DFT-PBEsol gives As2 Ga2 In1 P1 (No. 44) a volume of 24.0 Å³ per atom. DFT-PBE gives InGaZnO4 (indium gallium zinc oxide) (No. 160) (biaxial ε∥ = -0.75%, (0001) plane) a volume of 12.0 Å³ per atom. DFT-r2SCAN gives a sheet of Ti2W2MoS10 an electron affinity of 6.12 eV. DFT-r2SCAN predicts that Ge1 Sc2 Se1 Te3 (No. 44) ([010] axis strained uniaxially by +0.8%) has a volume of 28.3 Å³ per atom. rev-vdW-DF2 predicts that ordered MoS0.75Te1.25 (No. 8) ([100] axis strained uniaxially by -0.75%) has an energy relative to the unstrained cell of 0.228 meV/atom and a uniaxial stress, positive in tension of -0.352 GPa. DFT-r2SCAN gives Ba2AlTaSe6 (barium aluminum tantalum selenide) (No. 123) (at 3 GPa) a density of states within about 0.2 eV of the Fermi level of 0.167 states/eV per atom. DFT-PBEsol predicts that TaS4 (tantalum sulfide) (No. 124) has a volume of 18.2 Å³ per atom. HSEsol gives ordered Sc0.5In0.5N (No. 123) a calculated band gap of 1.62 eV. EAM (force field) predicts that intermetallic Co2NiPt (No. 139) has a bulk modulus of 196 GPa. Experimentally, AlSb (F-43m) has a volume of 28.86 Å³/atom (diffraction). DFT-r2SCAN gives AlSb (F-43m) a volume of 29.6 Å³ per atom. DFT (LDA) predicts that ordered Sn0.5Ge0.5O2 (No. 65) ([100] axis strained uniaxially by +1.6%) has a lowest optical phonon at the zone centre (negative if imaginary) of 124.8 cm⁻¹. In experiments on C (Fd-3m), the volume is 5.67 Å³/atom (323 K, diffraction). GFN1-xTB (tight binding) predicts that C (No. 63) has a volume of 6.0 Å³ per atom. Measurements on PbSnO3 (Fd-3m) find a band gap of 2.8 eV (powder, UV-vis diffuse reflectance). GW (G0W0 from LDA) gives PbSnO3 (P4mm) a calculated band gap of 2.75 eV. DFT-PBE predicts that Sr2CdOsO6 (strontium cadmium osmium oxide) (No. 225) has a net moment of 0.20 μB per atom. DFT-PBE predicts that Cd2AsH (R3m) (at 2 GPa) has a lattice constant a of 4.450 Å, a lattice constant c of 14.30 Å, a density of 6.110 g/cm³, a mean distance to the nearest neighbour of 2.222 Å and a mean distance from the H site to its 4 nearest neighbours of 2.407 Å. MACE-MPA-0 (machine-learned potential) predicts that TbGaAs (P-6m2) has a lowest optical phonon at the zone centre (negative if imaginary) of 50.80 cm⁻¹. Experimentally, unstrained Cs2O (R-3m) has a smallest direct gap of 2.2 eV (powder, 4.2 K, optical absorption). mBJ predicts that Cs2O (cesium oxide) (No. 166) ([1-100] axis strained uniaxially by +1.5%) has a calculated smallest direct gap of 3.213 eV. DFT (LDA) gives NbWTi2O8 (Pm) (-0.5% biaxial strain in the (001) plane) a volume of 10.6 Å³ per atom. DFT-PBE gives intermetallic IrIn2 (No. 70) (biaxial ε∥ = -1.6%, (010) plane) a lattice constant a of 5.322 Å, a lattice constant b of 10.12 Å, a lattice constant c of 18.00 Å, a density of 11.57 g/cm³, a mean distance to the nearest neighbour of 2.735 Å and a shortest distance from Ir to its first shell of neighbours of 2.713 Å. MACE-MPA-0 (machine-learned potential) gives Fe6PtCo (P4/mmm) (+1.5% biaxial strain in the (110) plane) an energy relative to the unstrained cell of 3.775 meV/atom and a mean in-plane stress, positive in tension of 3.291 GPa. MACE-MPA-0 (machine-learned potential) gives CoZnO3 (R-3) (-0.5% uniaxial strain along [0001]) an energy relative to the unstrained cell of 0.124 meV/atom and a uniaxial stress, positive in tension of -0.838 GPa. PET-MAD-S 1.6 (machine-learned potential) gives Ba2HfS4 (I4/mmm) (-0.75% biaxial strain in the (100) plane) a volume of 27.2 Å³ per atom. DFT-PBEsol gives S4 Se1 Sn4 Te3 (No. 160) a density of states within about 0.4 eV of the Fermi level of 0.280 states/eV per atom. DFT-PBEsol predicts that Hf2 O8 Si1 Zr1 (No. 38) (in the unit cell of Hf2ZrTiO8) has a mean distance to the nearest neighbour of 1.939 Å and a mean distance from the Si site to its 4 nearest neighbours of 1.850 Å.